DFT results

| Crystal | Space group | Case | Functional | Remark | Volume [Å³/atom] | observed |
|---|---|---|---|---|---|---|
| Zr5SSe9 | #156 | biaxially strained by -3% in the (0001) plane | HSE06+D3 | - | 24 | - |
| CdHg3Zn4Se8 | P3m1 | +0.8% biaxial strain in the (10-10) plane | r²SCAN | - | 26 | - |
| LaYO2Te | I4mm | -0.8% biaxial strain in the (001) plane | r²SCAN+rVV10 | - | 20 | - |
| PbIn2Te4 | #97 | - | r²SCAN | - | 35 | - |
| YFeC2 | #129 | - | GGA-PBEsol | - | 11 | - |
| PdCoSn | #129 | - | MACE-MPA-0 (machine-learned potential) | - | 16 | - |
| Ag3In | #139 | [001] axis strained uniaxially by -0.8% | PET-OMAD-S (machine-learned potential) | - | 18 | unstrained Ag3In (Pm-3m): volume 17.79 Å³/atom (diffraction) |
| SmS2 | P21/c | - | PET-OMat-S (machine-learned potential) | - | 21 | - |
| Ni3In | P63/mmc | -0.8% uniaxial strain along [0001] | HSE | doubtful | 13 | - |
| SrMg5Ga2 | #71 | - | GGA-PBEsol | - | 24 | - |
| Zn3Se2Te | #119 | [100] axis strained uniaxially by +3% | Stillinger-Weber (force field) | - | 25 | - |
| AgInSiSe4 | #82 | - | r²SCAN-L | - | 26 | - |
| Cr3S4 | #148 | at 4 GPa | GGA-PBEsol | - | 15 | Cr3S4 (C2/m) at ambient pressure: volume 15.71 Å³/atom (diffraction) |
| B1 BaO | - | - | AM05 | - | 21 | - |
| WO3 | P6/mmm | - | r²SCAN+SOC | - | 11 | WO3 (P21/c): volume 13.22 Å³/atom (diffraction) |
| Al2Ti2O7 | #15 | - | rigid-ion Morse (force field) | - | 12 | - |
| Hf2FeN | #194 | - | r²SCAN | - | 15 | - |
| PtPd2NiGe4 | #6 | [001] axis strained uniaxially by +4.5% | GGA-PBEsol | - | 15 | - |
| Pb4Sn3S6Se | #8 | at 2 GPa | SevenNet-0 (machine-learned potential) | - | 26 | - |
| Ca5PdAg4 | #123 | [100] axis strained uniaxially by +1% | LDA | - | 22 | - |
| Sc2BiSbO8 | #65 | - | r²SCAN | - | 12 | - |
| Ta6CrMo5 | Immm | +1.5% biaxial strain in the (010) plane | r²SCAN | - | 17 | - |
| Tl2ZnF4 | #139 | - | HSE | - | 17 | - |
| Y6CAs2S3 | #12 | - | SG4 | - | 21 | - |